Computed values

- Ge₄Bi₃SbTe₁₀ [Pm, no. 6]: revPBE (remark: doubtful: it includes the strain energy of another functional's geometry) formation energy -0.12 eV per atom
- W₃V [Cmmm, no. 65]: r2SCAN meta-GGA formation energy -0.06 eV per atom
- lautite (CuAsS) [Pnma]: PET-OMat-S (machine-learned potential) formation energy -0.18 eV per atom; vs experimental value: formation enthalpy = -64.3 kJ/mol, or -0.222 eV per atom (at 298 K, by electromotive force measurements)
- PdS₂ [Pbca, no. 61]: GGA-PBEsol (remark: doubtful: it includes the strain energy of another functional's geometry) formation energy -0.33 eV per atom; vs experimental value: formation enthalpy = -81 kJ/mol (298 K, thermochemical tables)
- AgInAsI [R3m]: PET-OMat-S+D3(BJ) (machine-learned potential) formation energy -0.23 eV per atom
- Bi₄Sb₂Te₉ [C2/m, no. 12], nanosheet, 1-layer-thick film: rVV10 formation energy -0.10 eV per atom
- Ni₄TiAs₂ [P4₂/mnm, no. 136]: LAK (remark: doubtful: it includes the strain energy of another functional's geometry) formation energy -0.33 eV per atom
- LiGe [I41/a]: GGA-PBEsol (remark: doubtful: it includes the strain energy of another functional's geometry) formation energy -0.30 eV per atom
- V6BiSb3 [R3m]: SCAN (remark: doubtful: it includes the strain energy of another functional's geometry) formation energy -0.13 eV per atom
- ordered In₀.₇₅Ga₀.₂₅Te₀.₂₅Se₀.₇₅ [Cm, no. 8], nanosheet, 1-layer-thick film: optB88-vdW (remark: doubtful: it includes the strain energy of another functional's geometry) formation energy -0.39 eV per atom
- monoclinic HfO₂: DFT-LDA (remark: doubtful: it includes the strain energy of another functional's geometry) formation energy -3.90 eV per atom; vs experimental value: formation enthalpy = -1144.7 kJ/mol, or -3.9547 eV/atom (monoclinic, 298 K)
- TaC [P6₃mc, no. 186]: GGA-PBE formation energy -0.10 eV per atom; vs experimental value: TaC (phase not stated): formation enthalpy = -144.1 kJ/mol (single crystal, 298.15 K, extrapolated to x = 1 from TaC_x data, oxygen bomb calorimetry)